DFT results

1. TiMnF₆ (R3̄): TASK magnetic moment 0.6 μB/atom
2. ordered LaAs₀.₈Sb₀.₂ (I4/mmm), under biaxial strain of -0.75% in the (001) plane: PET-OMat-S (machine-learned potential) volume 30 Å^3/atom
3. Pd₃IrY₂ (R3̄m): GGA-PBEsol (remark: without LO-TO splitting) ω_max(Γ) 277 cm⁻¹
4. CuEuSCl (P4/nmm): GGA-PBEsol ρ_calc 6.181 g/cm^3, mean distance to the closest neighbouring atom 2.624 angstrom, lattice parameter along the a axis 4.269 angstrom, lattice parameter c 8.344 angstrom, average distance from the Cl site to its 8 nearest neighbors 2.924 angstrom
5. Nb₂Ta₃V₂C₇ (R3m), uniaxially strained by +1.6% along [0001]: r²SCAN calculated electronic band gap 0.0 eV
6. Ni₅Fe (P4/mmm): HSE06 magnetic moment 1.1 μB/atom
7. CdGeS₂ (P4/mmm): r²SCAN ρ_calc 5.172 g/cm^3, mean distance to the closest neighbouring atom 2.713 angstrom, lattice parameter along the a axis 3.840 angstrom, lattice parameter c 5.425 angstrom, average distance from the Cd site to its 6 nearest neighbors 2.714 angstrom
8. NiMg₂ (Fm3̄m): r²SCAN volume 19 Å^3/atom; vs lab value: NiMg2 (P6222): volume = 17.17 Å³/atom (diffraction)
9. RuLaSi₂ (Cmcm): SCAN DOS near E_F (about ±0.2 eV) 0.666 states/eV per atom
10. BaFePtP2 (F222), -1.5% uniaxial strain along [110]: HSE12 magnetic moment 0.0 μB/atom
11. InCu₂BaSe₃S (Cm): r²SCAN DOS near E_F (about ±0.2 eV) 0.389 states/eV per atom
12. SbGa₃N₂P₂ (P3m1): r²SCAN volume 17 Å^3/atom
13. Ta₂HfSi₂C₅ (R3m): PET-OMAD-S (machine-learned potential) polycrystalline shear modulus in the Voigt-Reuss-Hill approximation 72.43 GPa, Hill Young's modulus E_H 193.0 GPa, C11 321.7 GPa, C12 115.3 GPa, C13 127.9 GPa, C33 345.4 GPa
14. FeRuCaP₂ (I4̄m2): PBEsol+DMFT max. long-lived d moment (PM state) 0.190 μ_B, largest instantaneous d-shell magnetic moment 1.679 μ_B, quasi-particle mass in units of the bare band mass 1.222
15. NiSr₂F₆ (P3̄m1): PBEsol+U magnetic moment 0.2 μB/atom
16. AgAlSiS4 (I-4): r²SCAN m_e* 0.36 m0
17. Bi₂O₂Se (I4/mmm): LDA directional harmonic mean hole mass ⟨1/m_h*⟩⁻¹ 0.432 m0; vs lab value: hole mass = 0.3 m_e (single crystal, transverse, ARPES)
18. SrCaIr3Rh (R-3m): GGA-PBEsol ΔE_f -0.3 eV/atom
19. LuMg₆Ca (P6̄m2): HSE06 (remark: doubtful: it includes the strain energy of another functional's geometry) ΔE_f 0.0 eV/atom
20. AlIn₂P₃ (Imm2), using the In₂AlAs₃ cell parameters: PET-OMat-S+D3(BJ) (machine-learned potential) (remark: without LO-TO splitting) ω_max(Γ) 362 cm⁻¹
21. Mg2ZrTiO6 (R3), +1% biaxial strain in the (11-20) plane: rigid-ion Morse (force field) volume 11 Å^3/atom
22. NiPtCo₅Fe₅ (Imm2), under biaxial strain of -1% in the (001) plane: MACE-MPA-0 (machine-learned potential) strain energy 0.853 meV atom⁻¹, average in-plane stress (σ_xx + σ_yy)/2 (tensile > 0) -1.102 GPa
23. C18H8N4Te2 (C2/m): HSE06+D3(BJ) calculated electronic band gap 0.0 eV
24. NiIr₈MoTa₂ (P3m1): r²SCAN DOS near E_F (about ±0.4 eV) 0.748 states/eV per atom
25. high-temperature V₃O₅ (C2/c), at a pressure of 7.5 GPa: GAM magnetic moment 0.6 μB/atom
26. AlIn₂S₄ (I4̄): PET-MAD-S 1.6 (machine-learned potential) volume 26 Å^3/atom
27. PtMn (Amm2): optPBE-vdW (remark: not the ground state) magnetic moment 2.0 μB/atom
28. Ni₂Pd₂CoMn (P2/m): GGA-PBEsol incompressibility 185 GPa
29. Al₄OsLa (Pmma), under biaxial strain of +2.4% in the (010) plane: WC DOS near E_F (about ±0.4 eV) 0.418 states/eV per atom
30. ScAsSb (P4/nmm): r²SCAN calculated electronic band gap 0.0 eV
31. Cu₃AgPt₂ (P4/mmm): PBEsol+SOC DOS near E_F (about ±0.2 eV) 0.565 states/eV per atom
32. rock-salt ScSe (Fm-3m), -1.5% biaxial strain in the (111) plane: GW (G0W0@PBEsol) DOS near E_F (about ±0.2 eV) 0.558 states/eV per atom, average band velocity magnitude at E_F 7.127 10⁵ m/s